DFT results

formula  space group  system  theory  result  experiment
zinc blende gallium arsenide  F-43m, no. 216  -  GFN1-xTB (tight binding)  volume 24.1 Å³/atom  volume = 22.59 Å³/atom (diffraction)
rock salt hafnium nitride  -  -  DFT-LDA  bulk modulus 310 GPa  bulk modulus = 306 GPa (rock salt)
Hg2SeTe  P3m1  (11-20) surface, 4.5 Å film  DFT (PBEsol)  calculated smallest direct gap 1.502 eV  -
GeSiN2O  P21, no. 4  S at the N position (next to 2 Ge and 1 Si), 12.5% S doping  DFT-LDA  net spin moment of the cell 1 μB; largest spin moment on one atom 0.283 μB  -